Simulation summary

Within r2SCAN, ZnC4O4 (I-4) is found to have an electronic dielectric permittivity εel (r2SCAN meta-GGA) of 3.24.

hexagonal Cu3 Ga1 In2 (#191) was studied in r2SCAN, where its ρ equals 7.80 g cm⁻³, its decomposition energy ΔEd (compound minus competing phases) equals 45 meV atom⁻¹, its cohesive energy of the solid equals 3.27 eV atom⁻¹ and its electronic density of states at the Fermi level N(EF) equals 0.30 per eV per atom.

tetragonal Cu3 Se2 (#113) was studied in r2SCAN, where its solar absorptance of a flat surface equals 66 % and its ratio of the second-largest to the largest principal plasma energy equals 1.

Within r2SCAN, NaCl-type LaSb is found to have a net magnetic moment μ of 0.0 μB per atom.

trigonal Bi1 I1 S1 (#156) was studied in r2SCAN+rVV10, where its volume equals 33 A^3/atom. As measured, Bi1 I1 S1 (Pnma) has a volume of 29.62 Å³/atom (diffraction).

Within HSE06, orthorhombic Au1 Na2 P1 (#63) is found to have a calculated band gap of 0.8 eV.

Within r2SCAN, tetragonal F4 O3 Ta2 (#127) is found to have a calculated band gap of 3.4 eV.

Within HSE06, orthorhombic Br1 O2 Sb1 Sr1 (#63) is found to have an electronic contribution to the dielectric constant of 3.91, a minimum optical phonon frequency at q = 0 of 73 cm-1 and a maximum phonon frequency ω_max at Γ (with NAC) of 635 cm-1.

Within PBEsol, quasi-harmonic to first order, tetragonal Ca1 Si2 Zn2 (#139) is found to have an αL (directional mean, 300 K, PBEsol) of 16.1 10⁻⁶/K, a DFT-PBEsol average linear TEC in the range 300–1000 K of 17.1 10⁻⁶/K and a mode-averaged Grüneisen parameter at room temperature calculated with the PBEsol functional of 1.65.

rhombohedral As2 Ge4 Te7 (#166) was studied in r2SCAN+rVV10, where its volume equals 27 A^3/atom.

Within r2SCAN, of the electrons alone, at long wavelengths, tetragonal Cs1 F4 In1 (#127) is found to have an optical index n of 1.497 and a Δn of 0.003.

Within r2SCAN, orthorhombic K3 Nb1 O4 (#31) is found to have a formation energy from the elements of -2.4 eV atom⁻¹.

monoclinic Ge1 Se1 Te3 Zr1 (#11) (temperature: 300, carriers: holes, doping: 18) was studied in r2SCAN, where its Fröhlich scattering fraction for holes in the impurity-free crystal at room temperature equals 90 %, its intrinsic hole–polar-phonon scattering rate at room temperature equals 27.6 per ps and its electronic dielectric constant supplied to AMSET equals 12.8.

HgAsO3 (P-31m) (gap: HSE06, wavelength: 589, thickness: 500) was studied in r2SCAN with spin-orbit coupling, by independent particles and with the shift to HSE06's gap, where its polarization anisotropy of the absorption onset with spin-orbit coupling equals 0.75 eV, its α at 589 nm with spin–orbit interaction equals 0.00 per μm, its maximum theoretical photovoltaic efficiency of a 500 nm thick absorber layer including spin-orbit coupling equals 4.9 % and its high-frequency dielectric constant in the independent-particle approximation with spin-orbit coupling equals 4.04.

Within r2SCAN, orthorhombic Be1 K1 Nb1 O4 (#33) is found to have a formation energy from the elements of -2.7 eV atom⁻¹.

rhombohedral S1 Se3 Zr2 (#166) was studied in r2SCAN, where its decomposition energy ΔEd (compound minus competing phases) equals 10 meV atom⁻¹.

Within r2SCAN's bands fitted to HSE06's (with spin-orbit coupling), cubic Be4 O7 W1 (#216) is found to have a band-gap energy of the bands employed, from HSE06 with spin-orbit coupling (SOC) of 4.01 eV.

orthorhombic Cl4 Li2 Mg1 (#74) was studied in r2SCAN, where its net magnetic moment μ equals 0.0 μB per atom.

K2PbH2S3 (Cm) was studied in HSE06, where its calculated band gap equals 2.8 eV.

tetragonal As2 Ba1 Ge2 (#105) was studied in r2SCAN+rVV10, where its net magnetic moment μ equals 0.0 μB per atom.

Within PBEsol, tetragonal B2 Co2 Th1 (#139) is found to have a minimum eigenvalue of the electron-phonon resistivity tensor ρe-ph at room temperature of 6.09 micro-ohm cm, a maximum-to-minimum directional resistivity ratio of 3.20, a ρph(77 K) from Ziman's resistivity formula of 1.56 micro-ohm cm, a phonon-limited TCR at room temperature of 0.403 % per K, a Drude relaxation time at room temperature of 23.5 fs and a plasma frequency (PBEsol) of 4.30 eV.

Within r2SCAN, of the electrons alone, at long wavelengths, spinel ZnGa2O4 (Fd-3m) is found to have an optical index n of 1.960 and a Δn of 0.000. Measurements on it find a refractive index of 1.948 (spinel, single crystal, at 600 nm, ellipsometry).

Within r2SCAN, CaSb2O6 (P321) is found to have a ρ of 5.52 g cm⁻³, a decomposition energy ΔEd (compound minus competing phases) of 29 meV atom⁻¹ and a cohesive energy of the solid of 4.73 eV atom⁻¹.

orthorhombic As3 Ca3 In1 (#62) was studied in r2SCAN, where its formation energy from the elements equals -1.2 eV atom⁻¹.

rhombohedral F6 Hf1 Pb1 (#148) was studied in r2SCAN, where its ρ equals 4.88 g cm⁻³, its decomposition energy ΔEd (compound minus competing phases) equals 63 meV atom⁻¹ and its cohesive energy of the solid equals 5.29 eV atom⁻¹.

Within HSE06, tetragonal Hg1 La2 O2 S2 (#137) is found to have a net magnetic moment μ of 0.0 μB per atom.

beta-Zn₂P₂O₇ (#12) was studied in HSE06 (remark: without LO-TO splitting), where its highest optical phonon frequency at Γ equals 1137 cm-1.

Within PBEsol, ScBeSi (P63/mmc) is found to have an ωln of 30.8 meV, an intrinsic London penetration depth of 48 nm, a clean-limit coherence length of 3007 nm and a λ⟨ω²⟩ of 506 meV².

t-BaSnF₄ was studied in rev-vdW-DF2, where its formation energy from the elements equals -3.2 eV atom⁻¹.

layered LiNbO₂ was studied in r2SCAN, where its static relative permittivity equals 15.

rhombohedral Br3 Rh1 Te6 (#167) was studied in r2SCAN+D4, where its volume equals 31 A^3/atom.

Within r2SCAN, rhombohedral Ag3 As1 S3 (#161) is found to have a hole effective mass in the heaviest direction of 1.08 m₀, a separation ΔE between the top valence band and the next lower band at the hole band edge of 1.36 eV, a smallest splitting between the lowest and next conduction bands near the conduction band minimum of 0.46 eV, a minimum splitting between the top two valence bands near the VBM of 1.18 eV and a max(⟨me*⟩, ⟨mh*⟩) of 0.57 m₀.